Calculated properties

Task: estimate the PET-OMat-S (machine-learned potential) result for LaPt2GeSi (space group #25).
Answer: polycrystalline shear modulus in the Voigt-Reuss-Hill approximation 33.63 GPa and Young's modulus E in the Hill approximation 92.83 GPa

Q: What does PBE give for a neutral Si vacancy in Hf2SnSiO8 (space group #119) (calculated in a cell of 48 atoms)?
A: The net magnetic moment of the simulation cell (spin only) is 4 Bohr magnetons and the largest local magnetic moment (spin contribution) is 0.672 Bohr magnetons.

Q: What does PET-OMat-S+D3(BJ) (machine-learned potential) give for the (010) GaAl2As3 surface (space group #44) (d_slab = 18.1 Å)?
A: The surface energy γ is 1.0 J/m2.

Task: estimate the PBEsol result for neutral interstitial Re in hcp rhenium (calculated in a cell of 36 atoms) (remark: doubtful: the cell's symmetry or starting geometry may have kept it from a lower structure).
Answer: DOS within ~0.4 eV of E_F 0.767 states/eV per atom

Q: What does MACE-MPA-0 (machine-learned potential) give for IrPtGeSi (space group #31)?
A: The softest optical mode frequency at q = 0 (negative if unstable) is 55.59 cm^-1.

Task: estimate the PET-OMAD-S (machine-learned potential) result for HfZrCN (space group P3m1).
Answer: cell volume per atom 12 Å^3/atom

Q: What does LDA give for the (110) cubic potassium tetrahydroborate surface (space group #216) (d_slab = 11.9 Å)?
A: The computed smallest direct gap is 5.279 eV.

Q: What does PBEsol give for the (001) Zn2Te3O8 surface (space group #15) (d_slab = 17.3 Å)?
A: The nearest-neighbor distance averaged over all atoms is 1.922 Å, the height difference between the highest and lowest nuclei in the film is 16.58 Å and the minimum interatomic distance is 1.857 Å.

Task: estimate the r2SCAN result for Heusler TiFe2Sn.
Answer: computed smallest direct gap 0.410 eV

Q: What does optB88-vdW give for a Si-for-N substitution (site 3 of 4) in In3AlN4 (space group #8) (1/16 substitution) (remark: doubtful: it includes the strain energy of another functional's geometry)?
A: The substitution energy is 4.2 eV.

Task: estimate the HSE06 result for a B-for-C substitution (site 2 of 6) in HfSi5C6 (space group #6) (1/12 substitution) (remark: doubtful).
Answer: net magnetic moment of the simulation cell (spin only) 0.250 Bohr magnetons and largest local magnetic moment (spin contribution) 0.061 Bohr magnetons

Task: estimate the r2SCAN result for a neutral Se vacancy in a sheet of TaSe2 (tantalum(IV) selenide) (calculated in a cell of 36 atoms) (remark: doubtful).
Answer: electron work function 4.8 eV

Task: estimate the PBEsol result for rock-salt PbSe (space group Fm-3m).
Answer: computed E_gap 0.2 eV
In the lab, PbSe (Fm-3m) shows a band gap of 0.27 eV (powder, diffuse reflectance).

Task: estimate the WC result for ScGaBi2O6 (space group R3).
Answer: cell volume per atom 13 Å^3/atom

Q: What does PBEsol give for a Cr-for-Ta substitution (site 2 of 2) in TaSi2C3 (space group #156) (1/8 substitution)?
A: The lattice parameter a is 3.150 Å, the lattice parameter c is 15.91 Å, the avg. dopant–NN distance (4 neighbors) is 1.935 Å and the atomic volume change ΔΩ/Ω_0 is -1.298 %.

Task: estimate the PBEsol result for a Ge-for-P substitution in Al2NP (space group #160) (1/7 substitution).
Answer: lattice parameter a 3.402 Å, lattice parameter c 17.81 Å, avg. dopant–NN distance (4 neighbors) 2.366 Å and atomic volume change ΔΩ/Ω_0 -0.653 %

Task: estimate the PBE result for IrNi2Pt2Al5 (space group #8).
Answer: ΔH_f -0.8 eV atom⁻¹

Q: What does HSE06@PBE give for the (110) rock-salt sodium bromide surface (space group #225) (d_slab = 4.2 Å)?
A: The ionisation energy is 7.1 eV.

Q: What does r2SCAN+D3(BJ) give for a neutral Se vacancy in W2S3Se (space group P-3m1) (36-atom cell)?
A: The average outward displacement of the defect's nearest neighbors is -0.068 Å and the maximum host-atom displacement Δr_max is 0.077 Å.

Task: estimate the PBEsol result for ScAl3O6 (space group #146).
Answer: K_0 219 GPa

Q: What does PBEsol give for the (11-20) HgZnSeTe surface (space group #160) (d_slab = 6.5 Å)?
A: The computed smallest direct gap is 1.025 eV.

Task: estimate the PET-OMat-S (machine-learned potential) result for a Sn-for-Al substitution in CoNi3Al4 (space group #229) (1/16 substitution).
Answer: substitution energy 1.7 eV

Q: What does rev-vdW-DF2 give for a two-dimensional crystal of alpha-germanium(II) sulfide (layer count 2) (remark: doubtful)?
A: The harmonic mean of the directional hole effective masses is 1.451 mₑ.

Q: What does PBE+D3 give for a neutral O interstitial in Si2CGe (space group R3m) (28-atom cell)?
A: The DOS within ~0.4 eV of E_F is 0.100 states/eV per atom.

Task: estimate the r2SCAN result for the (10-10) 2H-gallium(III) arsenide surface (d_slab = 13.8 Å).
Answer: electron affinity χ 3.8 eV
In the lab, GaAs (cubic, F-43m) shows an electron affinity of 4.07 eV.

Q: What does PET-MAD-S 1.6 (machine-learned potential) give for a neutral S interstitial in Hg2SSe (space group P3m1) (36-atom cell, from the pure elements)?
A: The energy of formation is 0.9 eV.

Q: What does rev-vdW-DF2 give for a two-dimensional crystal of FeC2N2S2 (space group #12) (1-layer)?
A: The energy of cleavage is 0.2 J/m2.

Q: What does PBEsol give for Th2CoAu3 (space group #187)?
A: The DOS within ~0.4 eV of E_F is 1.035 states/eV per atom, the spin polarisation near the Fermi level is -28.32 % and the largest local magnetic moment (spin contribution) is 1.103 Bohr magnetons.

Q: What does PBE give for the (100) WPt3 surface (space group #139) (d_slab = 5.9 Å)?
A: The DOS within ~0.2 eV of E_F is 0.973 states/eV per atom.

Q: What does r2SCAN+rVV10 give for a neutral Re-on-Mo antisite (site 1 of 3) in Mo3ReS7Te (space group #156) (36-atom supercell, elemental reference states)?
A: The energy of formation is 1.9 eV.

Q: What does PET-OMat-S (machine-learned potential) give for a neutral Ge vacancy (next to 2 Ge and 2 Si) in Ge2Si7C (space group Cm) (30-atom cell, from the pure elements)?
A: The energy of formation is 1.8 eV.

Task: estimate the r2SCAN+rVV10 result for an In-for-Pb substitution in PbCdI4 (space group #166) (1/4 substitution) (remark: doubtful).
Answer: net magnetic moment of the simulation cell (spin only) 0.930 Bohr magnetons and largest local magnetic moment (spin contribution) 0.295 Bohr magnetons